Computed values

When HfZr2TiN2 [Pm] is calculated with GGA-PBEsol, the volume is 14.6 Å³ per atom.

When hexagonal Cd3NiPdPtZr3 [P-62m, no. 189] is calculated with r²SCAN, the volume is 18.6 Å³ per atom.

We ran optB88-vdW on orthorhombic SnFI [Pnma, no. 62] and found that its hole mass (harmonic mean over directions) is 1.109 m_e.

Experiment gives EuOI (P4/nmm) a volume of 24.41 Å³/atom (diffraction). When tetragonal EuOI [P4/nmm, no. 129] is calculated with rev-vdW-DF2, the volume is 24.4 Å³ per atom.

When Sr2Cu3O5 [Cmmm] (-2% biaxial strain in the (010) plane) is calculated with HSE, the calculated band gap is 0.00 eV.

We ran AM05 on tetragonal NiPtCoFe3 [P4mm, no. 99] and found that its formation energy is -0.04 eV per atom.

When BaRhO6Br [P312] is calculated with r²SCAN, the density is 5.270 g/cm³, the lattice constant a is 5.112 Å, the lattice constant c is 5.794 Å and the mean distance from the Ba site to its 6 nearest neighbours is 2.647 Å.

When R-Nb2O5 [C2/m, no. 12] (+2.4% axial strain along [001] at fixed cross-section) is calculated with HSE (remark: doubtful), the hole mass (harmonic mean over directions) is 1.926 m_e.